[WC] Sb4P3I3 in Pm, at 1 GPa: volume = 28.3 Å³/atom
[HSEsol] ordered Sn0.5Ge0.5O2 in Cmmm, uniaxially strained by -1.5% along [001]: calculated minimum direct energy gap = 2.864 eV
[PBE+D3(BJ)] CuGaO2 in Cmmm, starting from Cmmm polymorph 1: volume = 12.7 Å³/atom; vs observed: CuGaO2 (R-3m): volume 11.32 Å³/atom (diffraction)
[PET-OMat-S (machine-learned potential)] MnFe7 in P2/m, +3% isotropic strain within the (001) plane: volume = 11.7 Å³/atom
[PET-OMAD-S (machine-learned potential)] ordered HgSe0.2Te0.8 in R3m (remark: without LO-TO splitting): highest optical phonon frequency at Γ = 161 1/cm
[PBE] RhTe2 in Pnnm, uniaxially strained by +1% along [010]: calculated electronic band gap = 0.00 eV; vs observed: unstrained RhTe2 (phase not stated): band gap 0 eV (a metal, no gap)
[LDA] Sr2NbTiO6 in P4/mmm: volume = 12.1 Å³/atom
[WC] Cd3Be3SSe5 in P3m1: effective mass of electrons = 0.15 m₀
[PBE+U] Cu2ScAlO4 in P-3m1 (remark: without LO-TO splitting): highest optical phonon frequency at Γ = 728 1/cm
[LDA] Pb2V2Te5 in P-3m1: DOS within ~0.2 eV of E_F = 0.876 states/eV per atom, spin polarization P close to the Fermi level = 92.51 %, maximum local spin moment = 2.052 Bohr magnetons
[r2SCAN] Ti3PdSi4 in Pm, -2% isotropic strain within the (001) plane: a = 4.841 angstrom, b-axis length = 3.595 angstrom, crystal density = 5.124 g cm⁻³, average nearest-neighbor distance ⟨d_NN⟩ = 2.433 angstrom
[PBEsol] zinc blende ZnSe (remark: doubtful): static dielectric constant ε_0 = 10.3; vs observed: static permittivity 9.1 (cubic, 300 K)